Simulation summary

According to rVV10, orthorhombic BaS₅Sn₂ (Pccn, orthorhombic) has an a of 6.787 Å, a lattice constant b of 10.832 Å and a lattice constant c of 11.366 Å. Measurements on BaS5Sn2 (Pccn) find a = 6.674, b = 10.607, c = 11.394 Å (293 K, diffraction, on the paper's own axes).
According to DFT-LDA, monoclinic O₁₃V₆ (C2/m, monoclinic) has an a of 11.715 Å, a lattice constant b of 3.610 Å, a lattice constant c of 9.891 Å and a β angle of 100.88 °. In experiments on O13V6 (C2/m), a = 11.922, b = 3.68, c = 10.138 Å (on the paper's own axes).
According to AM05, cubic N₄Si₃ has an a of 7.742 Å. Measurements on it find a = 7.738 Å (γ, spinel).
At the LAK level, hcp Ru shows an a of 2.739 Å and a lattice constant c of 4.312 Å. Experimentally, it has a = 2.704, c = 4.282 Å (hcp, 298 K).
At the HSE06+D3 level, triclinic B₄K₂O₇ (P1̄, triclinic) shows an a of 6.442 Å, a lattice constant b of 9.522 Å, a lattice constant c of 10.338 Å, an interaxial angle alpha of 89.42 °, a β angle of 77.23 ° and a unit-cell parameter γ of 78.81 °.
At the DFT-LDA level, orthorhombic ISSc (Pmmn, orthorhombic) shows an a of 3.810 Å, a lattice constant b of 4.995 Å and a lattice constant c of 8.630 Å.
According to DFT (PBEsol), hexagonal CrH (P63/mmc) has an a of 2.645 Å and a lattice constant c of 4.298 Å. In the lab, it shows a = 2.727 Å (hcp).
At the r2SCAN0 level, chalcopyrite AgAlS2 (I-42d) shows an a of 5.737 Å and a lattice constant c of 10.301 Å. In experiments on it, a = 5.707, c = 10.28 Å (chalcopyrite, 298 K).